Within HSE06 hybrid DFT, Dy2BiO2 (space group I4/mmm) (at 5 GPa) is found to have a net spin moment of 2.04 μB per atom.
Within HSE06 hybrid DFT, monoclinic BaLaFeAsO$_6$ (space group #8) is found to have a net spin moment of 0.40 μB per atom.
MnCo2Sn (space group Fm-3m) (+0.5% biaxial strain in the (111) plane) was studied in DFT (PBEsol), where its net spin moment equals 1.25 μB per atom. When unstrained MnCo2Sn (L2_1 Heusler, Fm-3m) is measured, the saturation moment per atom is 1.25 μB (magnetic measurements).
Within HSE06 hybrid DFT, orthorhombic Mn$_2$Cd$_5$Ga (space group #55) is found to have a net spin moment of 1.05 μB per atom.
tetragonal Rh$_6$CuNiAl$_4$ (space group #139) (+2.4% equibiaxial strain in (001)) was studied in BEEF-vdW, where its net spin moment equals 0.13 μB per atom.
Within r2SCAN meta-GGA, CoNi2Cd (space group P4/mmm) is found to have a net spin moment of 0.74 μB per atom.
Within WC, cubic CaVO$_3$ (remark: doubtful: the k-mesh, or the interpolation on it, may be too coarse) is found to have a net spin moment of 0.06 μB per atom.
Within WC, Ti4WCu3 (space group P4/mmm) is found to have a net spin moment of 0.25 μB per atom.
monoclinic H$_4$MnO$_2$Cl$_2$ (space group #12) was studied in HSE06 hybrid DFT (remark: not the ground state), where its net spin moment equals 0.56 μB per atom.
Within r2SCAN meta-GGA, Ni2Co7 (space group Immm) (+1% biaxial strain in the (100) plane) is found to have a net spin moment of 1.59 μB per atom.
Within HISS, orthorhombic HgVS$_2$ (space group #26) (ferromagnetic) is found to have a net spin moment of 0.32 μB per atom.
Within DFT (PBEsol), hexagonal FeGaO$_3$ (space group #194) (magnetic ordering: 90° spiral) is found to have a net spin moment of 0.00 μB per atom. As measured, FeGaO3 (orthorhombic Pc2_1n, Pna21) has a saturation moment per atom of 0.09 μB (ceramic, 5 K, vibrating sample magnetometry).
Within r2SCAN meta-GGA, orthorhombic CsKMoOF$_5$ (space group #44) (+1% equibiaxial strain in (010)) is found to have a net spin moment of 0.11 μB per atom.
Within DFT (PBEsol), CoAgAl6 (space group R3m) is found to have a net spin moment of 0.10 μB per atom.
Within HSE06+D3(BJ), rhombohedral NpO$_2$F$_2$ (space group #166) (uniaxially strained by +3% along [11-20]) is found to have a net spin moment of 0.20 μB per atom.
triclinic Co$_2$Cu$_2$Ni (space group #2) (P-1 ordered phase, 61% dissimilar pairs) was studied in r2SCAN meta-GGA, where its net spin moment equals 0.89 μB per atom.
Within r2SCAN meta-GGA, tetragonal Fe$_4$Pd$_3$Ni (space group #139) (-0.8% equibiaxial strain in (001)) is found to have a net spin moment of 1.71 μB per atom.
La2NiAlO6 (space group R-3) was studied in DFT (PBEsol), where its net spin moment equals 0.10 μB per atom.
HfFePd6 (space group P4/mmm) (-2.4% biaxial strain in the (001) plane, other dimensions held) was studied in rMS-RPBEl, where its net spin moment equals 0.55 μB per atom.
Within LDA+U, rhombohedral SrFeSb$_2$O$_6$ (space group #146) (using the CaFeSb$_2$O$_6$ cell parameters) is found to have a net spin moment of 0.40 μB per atom.
Within DFT (PBEsol), tetragonal Ag$_2$CoSiTe$_4$ (space group #121) (+2.4% equibiaxial strain in (001)) is found to have a net spin moment of 0.25 μB per atom.
Within HLE17, tetragonal HgCr$_2$O$_4$ (space group #141) is found to have a net spin moment of 0.00 μB per atom.
rhombohedral NiSnCl$_6$ (space group #148) was studied in DFT (PBEsol), where its net spin moment equals 0.25 μB per atom.
Ti2WCo3AlGe2 (space group Pm) was studied in DFT (PBEsol), where its net spin moment equals 0.05 μB per atom.